First-principles data

Within DD-RSH-CAM with spin-orbit coupling, tetragonal CsInCl3 (I4/m) (geometry from r2SCAN plus rVV10 nonlocal correlation) is found to have a theoretical VBM–CBM gap of 3.61 eV. In experiments on CsInCl3 (I4/m), the optical gap is 2.9 eV (charge-ordered distorted double perovskite, 300 K, optical absorbance in diamond anvil cell).
Within B3LYP, tetragonal Sr2ZnSn2OS6 (P-42_1m) is found to have a theoretical VBM–CBM gap of 3.30 eV. Measurements on it find a band gap of 3.52 eV (tetragonal).
livingstonite HgSb4S8 was studied in optB88-vdW, where its theoretical VBM–CBM gap equals 0.99 eV. Experimentally, it has a band gap of 1.6 eV (295 K, p-type).
La3CuO2S3 (Pnma) (on the r2SCAN structure) was studied in B3LYP, where its theoretical VBM–CBM gap equals 2.32 eV.
Within HSE06 with spin-orbit coupling, NbI5 (P-1) (on the r2SCAN+rVV10 structure) is found to have a theoretical VBM–CBM gap of 0.99 eV. Experimentally, NbI5 (phase not stated) has a band gap of 1.0 eV.
Within HISS, monoclinic Ba2GaSe4 (P2_1/c) (geometry from r2SCAN plus rVV10 nonlocal correlation) is found to have a theoretical VBM–CBM gap of 2.25 eV. When it is measured, the band gap is 1.63 eV (UV/vis/NIR diffuse reflectance).
Within DFT-r2SCAN, RbAg2SbS4 (P3221) is found to have a theoretical VBM–CBM gap of 1.05 eV.
orthorhombic Th2Se5 (Pbcn) (single point on the r2SCAN geometry) was studied in r2SCANh, where its theoretical VBM–CBM gap equals 1.42 eV.
α-germanium(II) telluride was studied in PBE0, where its theoretical VBM–CBM gap equals 1.23 eV. Measurements on it find an optical gap of 0.5 eV.
europium iron garnet (EuIG) was studied in revPBE, where its theoretical VBM–CBM gap equals 0.00 eV.
trigonal tellurium (P3_121) was studied in HSE06+D3, where its theoretical VBM–CBM gap equals 0.42 eV. Measurements on Te (P3121) find a band gap of 0.33 eV (hexagonal).
Within mTASK, TlCr5Se8 (C2/m) (on the r2SCAN structure) is found to have a theoretical VBM–CBM gap of 0.27 eV.